First-principles data

SnAs2 [Pa-3] | DFT-r2SCAN | mean atomic volume 24.2 A^3/atom
potassium diiodoaurate(I) (KAuI2) [P2_1/c, #14] | r²SCAN+rVV10 | mean atomic volume 37.3 A^3/atom
Ca2BN [C2/m, #12] | r²SCAN+rVV10 | mean atomic volume 19.6 A^3/atom
Re4CeB4 [P4_2/nmc, #137] | DFT-r2SCAN | mean atomic volume 12.2 A^3/atom
copper dibromide (CuBr2) [I-4, #82] | rev-vdW-DF2 | mean atomic volume 29.0 A^3/atom; vs lab value: CuBr2 (C2/m): volume 25.58 Å³/atom (293 K, diffraction)
IrSbSe [Pca2_1, #29] | DFT-r2SCAN | mean atomic volume 20.1 A^3/atom
Co2LaB2C [I4/mmm, #139] | DFT-r2SCAN | mean atomic volume 11.7 A^3/atom
trilithium vanadate (Li3VO4) [I-42m, #121] | DFT-PBEsol | mean atomic volume 10.5 A^3/atom; vs lab value: Li3VO4 (Pmn21): volume 10.65 Å³/atom (diffraction)
calcium selenogallate (CaGa2Se4) [I-4, #82] | rev-vdW-DF2 | mean atomic volume 26.1 A^3/atom; vs lab value: CaGa2Se4 (Fddd): volume 25.00 Å³/atom (diffraction)
LuLiGeO4 [Cmcm, #63] | DFT-r2SCAN | mean atomic volume 12.0 A^3/atom
Si2O3I2 [P321, #150] | DFT-PBE | mean atomic volume 30.6 A^3/atom
In2Au [R-3m, #166] | DFT-r2SCAN | mean atomic volume 24.5 A^3/atom; vs lab value: In2Au (Fm-3m): volume 22.91 Å³/atom (diffraction)